How well do first-principles methods describe TiRhAs (Pnma)?

Volume. Measurements give 14.88 Å³/atom (diffraction). Calculations give 15.2 Å³/atom with PBE, 14.94 Å³/atom with r2SCAN, 14.81 Å³/atom with r²SCAN+rVV10, 14.32 Å³/atom with LDA and 14.66 Å³/atom with PBEsol.